DFT results

When As2In3P (P3m1) (uniaxially strained by +1% along [0001]) is calculated with PBE, the atomic volume is 28.7 Å3/atom.
We ran PBE+D4 on CdI2-type magnesium iodide (P-3m1) and found that its min. optical phonon freq. at Γ (imag. as negative) is 66.44 cm⁻¹, its ⟨ε_∞⟩ is 4.340, its zero-frequency electronic refractive index (directional average) is 2.083 and its birefringence (n_e − n_o) is -0.119.
When NiRu3Si8 (Cmmm) (under an applied pressure of 5 GPa) is calculated with PBEsol, the cell length a is 7.995 Å, the b-axis length is 11.86 Å, the c is 3.502 Å, the ρ is 5.865 g/cc, the mean NN distance is 2.355 Å and the average distance from the Ru site to its 8 nearest neighbors is 2.423 Å.
We ran HSE06@PBE on a sheet of WMoS4 (-2% uniaxial strain in its plane, at right angles to a shortest lattice vector) and found that its electron affinity (EA) is 3.67 eV.
We ran SevenNet-l3i5 (machine-learned potential) on CaCu5-type lanthanum pentanickel (P6/mmm) and found that its E_form is -0.31 eV per atom. Measurements on it find a formation enthalpy of -159 kJ/mol (298 K, aluminium solution calorimetry).
We ran LAK on CoF4In (P-43m) and found that its largest on-site spin moment is 2.638 μ_B.
We ran LDA on β-silicon nitride and found that its atomic volume is 10.3 Å3/atom. In experiments on it, the volume is 10.39 Å³/atom (150 K, diffraction).
We ran PET-OMat-S (machine-learned potential) on Al2AsIn2Sb3 (Imm2) and found that its atomic volume is 26.0 Å3/atom.
When 4H-silicon carbide (biaxially strained by +1.5% in the (0001) plane) is calculated with HSE06@PBE, the calculated lowest direct band-gap energy E_dir is 4.392 eV. Measurements on unstrained SiC (cubic, F-43m) find a smallest direct gap of 6.0 eV (300 K).
We ran revPBE+D3(BJ) on Cd3ZnSe4 (Cm) (remark: doubtful: it includes the strain energy of another functional's geometry) and found that its E_form is -0.50 eV per atom.
When O3-type NaS2V is calculated with PBE (remark: not the ground state), the mean density of states in a window of roughly ±0.2 eV centred on E_F is 1.037 states/eV per atom, the average Fermi velocity is 0.808 10⁵ m/s, the spin polarization near the Fermi level is 99.86 % and the largest on-site spin moment is 1.787 μ_B.
When Cd2Cl6Zn (P-3m1) (uniaxially strained by +3% along [11-20]) is calculated with PBE+D3(BJ), the atomic volume is 24.1 Å3/atom.
We ran PBE on FeNi4Pt (P3m1) ((0001) plane strained biaxially by +1%, remaining dimensions unchanged) and found that its mean density of states in a window of roughly ±0.2 eV centred on E_F is 1.426 states/eV per atom, its spin polarization near the Fermi level is -74.10 % and its largest on-site spin moment is 2.607 μ_B.
When GaInO6Zn3 (R3m) is calculated with r²SCAN, the ρ is 6.127 g/cc, the mean NN distance is 1.971 Å, the cell length a is 3.288 Å, the c is 41.39 Å and the average distance from the Ga site to its 5 nearest neighbors is 1.926 Å.
We ran MACE-MPA-0+D3(BJ) (machine-learned potential) on anatase HfO2 (I41/amd) (remark: without LO-TO splitting) and found that its highest Γ-point phonon frequency is 581 cm⁻¹. As measured, HfO2 (P21/c) has a highest zone-centre phonon of 773 cm⁻¹ (Raman scattering).
When PbSnO3 (Pm-3m) (on the lattice of PbTiO3) is calculated with GW (G₀W₀@PBE), the calculated energy band gap is 3.98 eV. When unstrained PbSnO3 (Fd-3m) is measured, the band gap is 2.8 eV (powder, UV-vis diffuse reflectance).
When MnNi4O8Zn3 (C2/m) is calculated with PBE+U, the E_form is -1.46 eV per atom.
We ran LDA on B2CoNi (P2_1/m) (uniaxially strained by -0.8% along [001]) (remark: doubtful: the average over energy may be far from the value at the Fermi level itself, and can even change the other way) and found that its mean density of states in a window of roughly ±0.2 eV centred on E_F is 0.468 states/eV per atom.
We ran PET-OMat-S (machine-learned potential) on Al4CuRu (P4/nmm) (biaxially strained by +2% in the (001) plane) (remark: without LO-TO splitting) and found that its highest Γ-point phonon frequency is 322 cm⁻¹.
When zirconium silicate (C2) is calculated with PBEsol0, the calculated energy band gap is 7.17 eV. In experiments on ZrSiO4 (I41/amd), the band gap is 7.1 eV (estimate from synchrotron-excited luminescence spectra).
We ran rSCAN on zinc-blende gallium bismuthide (F-43m) (under an applied pressure of 4 GPa) (remark: doubtful: the cell may not be fully relaxed) and found that its atomic volume is 29.7 Å3/atom.
We ran MACE-MPA-0 (machine-learned potential) on C8Ta5W3 (R-3m) and found that its min. optical phonon freq. at Γ (imag. as negative) is -57.20 cm⁻¹.
When SrMgSe2 (R-3m) is calculated with PBE, the atomic volume is 25.8 Å3/atom.
We ran PBE on Sr2HfSnO6 (P4/mbm) and found that its calculated energy band gap is 2.67 eV.